Calculated properties

Ba2NiWO6 in Fm-3m by r2SCANh -> calculated minimum vertical gap between the valence and conduction bands 4.26 eV; vs measured: band gap = 3.2 eV (powder, UV-visible diffuse reflectance)
CdGeP2 chalcopyrite by PBEsol (remark: of the electrons alone, at long wavelengths) -> real part of the refractive index 3.59, Δn 0.0504; vs measured: refractive index = 3.15 (chalcopyrite, at 10600 nm), size of the birefringence = 0.0135 (at 2100 nm, optically positive, prism)
β-GaS by rVV10 -> shear modulus of a randomly oriented polycrystal 21.2 GPa, isotropic Young's modulus 53.3 GPa, effective isotropic Poisson ratio 0.256, single-crystal elastic constant C11 106 GPa, single-crystal elastic constant C12 28.4 GPa, single-crystal elastic constant C13 12.1 GPa; vs measured: C11 = 122 GPa (Brillouin scattering by Polian et al.), C12 = 33.4 GPa (Brillouin scattering by Polian et al.), C13 = 15 GPa (295 K, ultrasound)
pyrite-type NiS2, on the r2SCAN structure by G₀W₀@r2SCAN+U -> calculated band gap 2.40 eV; vs measured: band gap = 0.3 eV (pyrite)
wurtzite ZnS by revPBE -> K0 64 GPa; vs measured: bulk modulus = 76 GPa (single crystal)
NaYbS2 (sodium ytterbium sulfide) in R-3m, no. 166 by r2SCAN -> atomization energy per atom 4.16 eV per atom
Nb3Br8 (niobium bromide) in R-3m, no. 166 by PBE0 -> V/N 29.0 A^3/atom; vs measured: volume = 25.64 Å³/atom (diffraction)
geikielite (MgTiO3) by PBEsol -> maximum Gamma-point phonon wavenumber with the LO-TO correction 794 cm^-1